According to r²SCAN+rVV10, InBNSb (P3m1) has a density of 6.198 g/cm³, a mean distance to the nearest neighbour of 2.051 Å, a lattice constant a of 3.409 Å, a lattice constant c of 20.88 Å and a mean distance from the In site to its first shell of neighbours of 2.953 Å.
According to WC, Ti7HfS8 (#187) (remark: doubtful: the average over energy may be far from the value at the Fermi level itself, and can even change the other way) has a density of states within about 0.4 eV of the Fermi level of 0.329 states/eV per atom.
At the optB88-vdW level, CuPtPS2 (#36) shows a theoretical band gap of 0.00 eV.
At the r²SCAN level, Sn3TiS8 (#156) (remark: doubtful: it includes the strain energy of another functional's geometry) shows a formation energy of -0.75 eV/atom.
At the rev-vdW-DF2 level, bismuthinite (Bi2S3) (uniaxial strain ε = -3% along [001]) shows a volume of 24.6 Å³/atom. Experiment gives unstrained Bi2S3 (Pnma) a volume of 25.36 Å³/atom (diffraction).
At the LDA level, RuVTa6 (#139) shows a theoretical band gap of 0.00 eV.
According to r²SCAN+rVV10, C12H20CoN2O12 (C2/m) has a largest spin moment on one atom of 2.681 μB.
At the r²SCAN level, HgInPd10Se2 (#139) ((001) in-plane biaxial strain of +1%) shows a volume of 16.7 Å³/atom.
According to MACE-MPA-0 (machine-learned potential), Al3IrTi2 (#65) has a lowest optical phonon at the zone centre (negative if imaginary) of 90.16 cm⁻¹.
According to PBEsol, Co4Sc5Ge (#123) has an elastic constant C44 of 55.99 GPa, a Poisson's ratio (Hill average) of 0.313, a longitudinal speed of sound in a polycrystal of 5.567 km/s, a transverse speed of sound in a polycrystal of 2.905 km/s and an elastic Debye temperature of 389.8 K.
According to PET-MAD-S 1.6 (machine-learned potential), Bi2SbAsS6Se2 (#1) has a formation energy of -0.16 eV/atom.
At the MACE-MPA-0 (machine-learned potential) level, CoPd2Cu4 (R3m) shows an elastic constant C44 of 50.85 GPa, a Poisson's ratio (Hill average) of 0.328, a longitudinal speed of sound in a polycrystal of 4.853 km/s, a transverse speed of sound in a polycrystal of 2.457 km/s and an elastic Debye temperature of 348.1 K.
At the r²SCAN level, AgCuC4N6 (#38) (+2% biaxial strain parallel to (001), zero out-of-plane strain) shows an electron effective mass of 0.41 m_e.
According to r²SCAN, Ga6P4SbAs (#21) has a longitudinal speed of sound in a polycrystal of 5.581 km/s, a transverse speed of sound in a polycrystal of 3.298 km/s and an elastic Debye temperature of 388.5 K.
According to HSE06, MgPd6Al (P4/mmm) has a bulk modulus of 148 GPa.
According to optB88-vdW, Cu3CrLa2P4 (#115) (remark: doubtful) has a density of states within about 0.2 eV of the Fermi level of 0.354 states/eV per atom.
According to PBEsol, GaIr3Ge2 (#191) has an elastic constant C33 of 339.3 GPa, an elastic constant C44 of 78.65 GPa, a Poisson's ratio (Hill average) of 0.317, a longitudinal speed of sound in a polycrystal of 4.893 km/s, a transverse speed of sound in a polycrystal of 2.535 km/s and an elastic Debye temperature of 329.8 K.
At the r²SCAN-L level, Hg3MgSe3Te (#38) shows a volume of 30.7 Å³/atom.
At the PBEsol+D3(BJ)-ATM level, pyrite-type PdSe2 (under +5.4% shear between [110] and [001]) shows an energy relative to the unstrained cell of 3.425 meV/atom and a shear stress of 1.328 GPa.
According to MACE-MPA-0 (machine-learned potential), GaAl2P3 (P3m1) (+0.8% uniaxial strain along [0001]) (remark: without LO-TO splitting) has a highest zone-center phonon of 432 cm-1.
According to SevenNet-0 (machine-learned potential), Sn4SSeTe2 (#12) has a shear modulus (Hill average) of 19.27 GPa, a Young's modulus (Hill average) of 49.64 GPa, a Poisson's ratio (Hill average) of 0.288, a longitudinal speed of sound in a polycrystal of 3.302 km/s, a transverse speed of sound in a polycrystal of 1.801 km/s and an elastic Debye temperature of 193.8 K.
At the PBEsol level, VSn3S4Te4 (P3m1) shows a magnetic moment of 0.10 μB/atom.
According to MS-B86bl, Zn3Rh4As (#139) (in the Rh4Zn3Sb lattice) has a density of states within about 0.2 eV of the Fermi level of 0.282 states/eV per atom.
According to r²SCAN, NiAlNa2O4 (#10) (at 2 GPa) (remark: not the ground state) has a volume of 9.4 Å³/atom.